Computed values

PET-OMat-S+D3(BJ) (machine-learned potential) predicts that wurtzite boron monophosphide (under 3 GPa) (remark: without LO-TO splitting) has a highest-frequency Γ mode without LO–TO splitting of 833 cm^-1. Experimentally, BP (zinc blende, F-43m) at ambient pressure has a highest zone-centre phonon of 794 cm⁻¹ (300 K, Raman scattering).